DFT results

compound, space group, system, functional, remark, result, experimental value
Sc3AgGa2, P-3m1, (01-14) surface, r2SCAN, -, WF 4.0 eV, -
TlCuTiS3, Cmcm, -, HSE06, -, calculated energy gap 0.5 eV, -
Al2GeO4, "Ama2, no. 40", -, r2SCAN, -, volume per atom 14 Å³/atom, -
Mg3Ni2Ge, Fd-3m, -, r2SCAN+DMFT at 600 K with a fixed double counting, with mostly assumed scattering, thermoelectric power factor S²σ of the paramagnetic phase at 600 K from DMFT 0.1 μW/(cm K²); electronic thermal conductivity κe in the paramagnetic state at 600 K from DMFT 35.7 W/m·K, -
Rh3Pb2S2, C2/m, -, r2SCAN+rVV10, -, magnetic moment 0.0 μB per atom, -
MgAs2, "C2/m, no. 12", -, "r2SCAN, intrinsic part, bands filled at 300 K", -, "σSH (r2SCAN, spin ∥ spin current) 30 ħ/e S/cm; spin Hall conductivity (r2SCAN) 57 ħ/e S/cm", -
manganese(III) fluoride, "C2/c, no. 15", -, r2SCAN+U, -, volume per atom 13 Å³/atom, volume 12.55 Å³/atom (diffraction)
Cd3ZnSe4, "P-43m, no. 215", -, perturbation theory (r2SCAN), -, electronic dielectric constant supplied to AMSET 6.5, -
LiSiON, Pca21, -, r2SCAN, -, density 2.76 g/cm^3; energy above the lowest-energy combination of other phases -15 meV/atom; cohesive energy 5.51 eV per atom, -
shandite-type Rh3In2S2, -, -, r2SCAN, -, calculated energy gap 0.0 eV, -
Ba3Sr4O7, "Immm, no. 71", -, HSE06, -, volume per atom 19 Å³/atom, -
Na2TiNbSi2O8(PO4), Cc, -, "PBE0, of the electrons alone, at long wavelengths", -, linear birefringence 0.014; real part of the refractive index 1.758, -
Ca3PtIn3Ge2, "P-62m, no. 189", -, r2SCAN, -, K0 67 GPa, -
Ti3GaN, "Cmcm, no. 63", -, r2SCAN, -, density 5.58 g/cm^3; energy above the lowest-energy combination of other phases -64 meV/atom; cohesive energy 5.51 eV per atom; electronic DOS g(EF) 0.56 per eV per atom, -
Sm2MnTiO6, "P21/c, no. 14", -, r2SCAN+U, without scattering by spins, "lattice thermal conductivity along the a axis at 300 K from the Boltzmann transport equation with r2SCAN+U 3.88 W/m·K; κ_lat,b (300 K, BTE, r²SCAN+U) 3.74 W/m·K; phonon thermal conductivity in the c direction at 300 K from the BTE with r2SCAN+U force constants 3.64 W/m·K; r2SCAN+U Boltzmann-transport lattice thermal conductivity κl along the highest-κ direction at 300 K 4.08 W/m·K; directionally averaged isotopically pure lattice thermal conductivity κ_lat at 300 K from the Boltzmann transport equation with r²SCAN+U 3.85 W/m·K", -
chalcopyrite copper gallium telluride, -, "bands: hse06, direction: fastest, kelvin: 300, field: 100, length: 50", ensemble Monte Carlo (on r2SCAN's valleys corrected by HSE06), -, maximum electron drift velocity 0.87 10⁷ cm/s; field required for 90% of maximum electron velocity 2.5 kV/cm; electric field at peak electron drift velocity 3.5 kV/cm; relative decrease in electron velocity between the peak-velocity field and twice that field 22 %; electron drift velocity vd at E = 100 kV/cm 0.38 10⁷ cm/s; ensemble-averaged electron energy at a field strength of 100 kV/cm 0.400 eV, -
lanthanum oxybromide, "P4/nmm, no. 129", temperature: 300, r2SCAN+rVV10, -, κL along c at 300 K (r2SCAN-BTE) 2.23 W/m·K, -
Mn2FeSi, "F-43m, no. 216", "wavelength: 633, thickness: 10", r2SCAN, -, color coordinate b* 3; chroma C* 4; flat-surface solar absorptance 46 %; visible light transmission (VLT) at 10 nm film thickness 16 %; spectral width of the hyperbolic region 0.00 eV; reflectance difference between polarizations at 633 nm 0 points, -
Al3Bi2Te, "I4/mmm, no. 139", -, "Meep, on r2SCAN", -, WGP extinction ratio at λ = 193 nm 12.3 dB; wire grid polariser transmission at 193 nm 30 %, -
strontium stannate, "R-3, no. 148", -, r2SCAN, -, shear modulus μ 50 GPa; E-modulus 132 GPa, -
La10Sn3Te3, P-62m, -, r2SCAN, -, ΔEf -1.1 eV per atom, -
CaCuGa4, "Cmcm, no. 63", -, anisotropic Eliashberg theory in r2SCAN, -, r2SCAN superconducting critical temperature from the anisotropic Eliashberg equations 1.7 K, -
Y2SiTe, "R-3m, no. 166", "temperature: 300, mass of: Te, mass: 32.0", "Boltzmann equation in r2SCAN, with Te's mass set to 32", "without scattering by electrons; metallic, and in good metals electrons carry most of the heat; the lattice part leaves out scattering by electrons, so may be too high", "b-direction κph at 300 K from the Peierls–Boltzmann equation at the r²SCAN level, with one element assigned a different atomic mass 15.12 W/m·K; c-axis lattice thermal conductivity at 300 K from the Boltzmann transport equation in r2SCAN with the atomic mass of one element altered 11.26 W/m·K", -
Ge5Te6, R-3m, -, rev-vdW-DF2, -, magnetic moment 0.0 μB per atom, -
wurtzite lanthanum nitride, "P63mc, no. 186", "temperature: 300, mass of: N, mass: 68.0", "Boltzmann equation in the hybrid HSE06, with N's mass set to 68", -, "average lattice thermal conductivity at 300 K from the Boltzmann transport equation (HSE06, mass of one element changed) 15.26 W/m·K; lattice thermal conductivity along the most conductive direction at 300 K from the Boltzmann transport equation (HSE06, atomic mass of one element changed) 18.11 W/m·K; smallest principal value of the HSE06 BTE lattice thermal conductivity tensor at 300 K with the mass of one element artificially altered 13.84 W/m·K; phonon thermal conductivity anisotropy (highest/lowest direction) at 300 K from the Boltzmann equation in HSE06, with mass substitution on one element 1.31; average κL without isotope scattering at 300 K (HSE06 BTE, one element's mass modified) 15.27 W/m·K; mean relative phonon linewidth at 300 K (BTE, HSE06, one element's mass changed) 1.08 %", -
zincospiroffite (Zn2Te3O8), -, -, PBE0, -, magnetic moment 0.0 μB per atom, -
HfV2O6, "Pbcn, no. 60", -, r2SCAN+U, -, density 6.81 g/cm^3; energy above the lowest-energy combination of other phases 18 meV/atom, -
TiNb3N4, "Pm-3m, no. 221", -, r2SCAN, -, intermediate-to-maximum principal plasma frequency ratio 1; flat-surface solar absorptance 11 %; visible light transmission (VLT) at 10 nm film thickness 42 %; plasmonic FOM (−Re ε/Im ε) at 633 nm 3.90; reflectivity at 633 nm 90 %; reflectance difference between polarizations at 633 nm 0 points, -
TlBrCl, "Fmm2, no. 42", (010) surface, r2SCAN, -, surface formation energy 0.1 J/m², -
RhTe6Br3, "R-3c, no. 167", -, phonons at Γ and the response to a field (r2SCAN+rVV10), -, static dielectric constant used in AMSET 22.1; effective POP energy 15 meV, -
Y3BiSe2, "P-3m1, no. 164", -, "Eliashberg theory (on r2SCAN's linear response, with PBEsol's spin-orbit correction)", -, "r2SCAN electronic specific heat coefficient γ, including any spin-orbit correction 8.72 mJ/(mol K²); Tc (anisotropic Eliashberg, r2SCAN, any SOC correction included) 1.1 K; electron-phonon coupling constant λ 0.50; isotropic Eliashberg Tc (r2SCAN, SOC-corrected where applicable) 0.9 K; clean-limit London penetration depth (r2SCAN, with any spin-orbit correction) 74 nm; ξ0 (clean limit, r2SCAN + any SOC correction) 533 nm", -
cubic double perovskite barium zinc tungstate, -, -, r2SCANh, -, volume per atom 13 Å³/atom, volume 13.37 Å³/atom (diffraction)